Fe2Ge3 (space group P-4c2), Bi replacing Ge (5-fold site), 1 in every 24 substituted / r2SCAN meta-GGA (remark: doubtful: the cells may be in different spin or electronic states, so their differences needn't come from the stated change) / lattice parameter a: 5.622 Å / lattice constant c: 9.125 Å / ⟨d⟩ from the doped site to its 2 NNs: 2.523 Å / change in cell volume per atom: 7.798 %
In2Ga2Se3Te (space group Pm) / vdW-DF / computed minimum direct band gap: 0.171 eV
Cs3Bi2Cl9 (space group P321), Pb substituting for Bi, 1 in 4 / HSE06 hybrid DFT / computed largest eigenvalue gap in the neighborhood of the Fermi level: 2.924 eV / computed HOMO-LUMO gap: 0.656 eV / total magnetic moment per cell: 1 μ_B / largest atomic spin magnetic moment: 0.209 μ_B [experiment: undoped Cs3Bi2Cl9 (Pnma): optical gap = 3.02 eV (UV-vis absorption)]
Co3AlCu3 (space group Cm) / DFT (PBEsol) / electronic density of states near the Fermi level (within about 0.4 eV): 0.716 states/eV per atom / spin polarisation in the vicinity of the Fermi level: -50.56 % / largest atomic spin magnetic moment: 1.705 μ_B
MoGe5N8 (space group Pmma), close pair / DFT (PBEsol) (remark: doubtful) / energy change ΔE on forming the pair from isolated defects: -1.740 eV
HfCoPt2 (space group I4/mmm) / HSE06 hybrid DFT / electronic density of states near the Fermi level (within about 0.2 eV): 0.306 states/eV per atom / spin polarisation in the vicinity of the Fermi level: -5.48 % / largest atomic spin magnetic moment: 2.225 μ_B
FePS (space group P21/c), Si substituting for P, 12.5% Si / PBEsol+DMFT / largest long-lived d-shell local moment in the paramagnetic state: 0.651 μ_B / largest equal-time local magnetic moment of any d shell: 1.767 μ_B
rhombohedral NaN3, neutral O interstitial defect, calculated in a cell of 32 atoms / DFT (PBEsol) / total magnetic moment per cell: 2 μ_B / largest atomic spin magnetic moment: 0.505 μ_B
GeCu2O4 (space group C2/c), Au replacing Cu, 1 in every 8 substituted / r2SCAN+rVV10 (remark: doubtful: the moment doesn't fit the electron count, so bands are partly filled on this k-mesh) / total magnetic moment per cell: 1.854 μ_B / largest atomic spin magnetic moment: 0.683 μ_B
InGa4P5 (space group R3m), (11-20) surface, 5.9 Å film / DFT-LDA / electron affinity (EA): 5.09 eV
MgAg2SiTe4 (space group I-42m) / r2SCAN meta-GGA / hole effective mass (harmonic mean over directions): 0.281 mₑ / Voigt–Reuss–Hill shear modulus: 14.37 GPa / VRH Young's modulus: 38.87 GPa / c11: 56.80 GPa / c12: 38.71 GPa / c13: 37.13 GPa
AgTeSe4 (space group P2/c) / OFR2 / electronic density of states near the Fermi level (within about 0.4 eV): 0.446 states/eV per atom
Y15AuO24 (space group R-3) / HSE06 hybrid DFT / lattice parameter a: 14.92 Å / lattice constant c: 9.187 Å
ordered Mg0.2Hg0.4Zn0.4Se (space group I-4m2), Cu replacing Zn, 1 in every 10 substituted / r2SCAN+rVV10 / total magnetic moment per cell: 0.980 μ_B / largest atomic spin magnetic moment: 0.307 μ_B
ordered AlP0.5As0.5 (space group P-4m2), neutral As-site vacancy, vs. pure elements, 32 atoms/cell / DFT (PBEsol) / formation energy: 3.65 eV
CdInSbSe, (11-20) film, about 9 Å thick (on the ordered crystal's own axes), with P for the outermost Sb / mTASK / VBM depth below vacuum: 5.50 eV
TiCo6Al5 (space group Cmmm) / BLYP / electronic density of states near the Fermi level (within about 0.4 eV): 0.611 states/eV per atom
Ti4MnSe8 (space group R-3m), As replacing Se (3-fold site), 1 in every 16 substituted / r2SCAN meta-GGA / electronic density of states near the Fermi level (within about 0.4 eV): 0.436 states/eV per atom / spin polarisation in the vicinity of the Fermi level: -13.16 % / total magnetic moment per cell: 8.224 μ_B / largest atomic spin magnetic moment: 4.134 μ_B
CaMgAu2 (space group P4/mmm) / DFT (PBEsol) / θD from the mean sound velocity: 216.4 K
La2FeAlO6(100) surface (space group I4/m), thickness t = 10.8 Å / r2SCAN+rVV10 (remark: not the ground state) / VBM depth below vacuum: 5.35 eV
Ti3Se5 (space group P-1), neutral Ti-site vacancy (site 4 of 4), Ti-rich limit, 32-atom supercell / r2SCAN+SOC (remark: doubtful: it includes the strain energy of another functional's geometry) / formation energy: 3.55 eV
InGa4Al2As7 (space group R3m), neutral Al antisite on the As site (site 5 of 7), calculated in a cell of 42 atoms / HLE17 (remark: doubtful: the moment doesn't fit the electron count, so bands are partly filled on this k-mesh) / total magnetic moment per cell: 1.843 μ_B / largest atomic spin magnetic moment: 0.151 μ_B
KCuCl2(10-10) surface (space group R-3m), thickness t = 9.8 Å / HISS / computed band-gap energy: 3.18 eV
LaScNiS3 (space group P2_1/m), Cl replacing S (4-fold site), 1 in every 12 substituted / mBEEF (remark: doubtful: it includes the strain energy of another functional's geometry) / ΔE_sub: 0.45 eV
PtNiAl2 (space group I-4m2) / HSE06 hybrid DFT / electronic density of states near the Fermi level (within about 0.4 eV): 0.180 states/eV per atom
KLi2AsBr6(10-10) surface (space group R-3), thickness t = 7.7 Å / HSE03 / computed minimum direct band gap: 2.071 eV
CaMo2Ge2C (space group P4/mmm), neutral Mo-site vacancy, calculated in a cell of 24 atoms / r2SCAN meta-GGA / electronic density of states near the Fermi level (within about 0.4 eV): 0.509 states/eV per atom
YRh2Zn2(100) surface (space group P4/mbm), thickness t = 10.8 Å / DFT-LDA / vacuum work function: 4.21 eV
YRu2Zn2C (space group P4/mmm), In replacing Zn, 12.5% In substitution / DFT (PBEsol) / electronic density of states near the Fermi level (within about 0.4 eV): 0.439 states/eV per atom
V2W5C2N5 (space group P3m1), Mo replacing W (site 4 of 5), 20% Mo substitution / PBEsol+DMFT / largest long-lived d-shell local moment in the paramagnetic state: 0.086 μ_B / largest equal-time local magnetic moment of any d shell: 1.720 μ_B
La2HfRh4Ge3 (space group P-4m2), neutral Rh-site vacancy (site 2 of 3), calculated in a cell of 30 atoms / DFT (PBEsol) / electronic density of states near the Fermi level (within about 0.4 eV): 0.626 states/eV per atom
Fe3PtNi3 (space group I4mm), Mn substituting for Ni (next to 8 Fe and 4 Ni), 1 in 15 / DFT (PBEsol) (remark: doubtful) / electronic density of states near the Fermi level (within about 0.4 eV): 1.179 states/eV per atom / spin polarisation in the vicinity of the Fermi level: -31.31 % / total magnetic moment per cell: 43.46 μ_B / largest atomic spin magnetic moment: 2.696 μ_B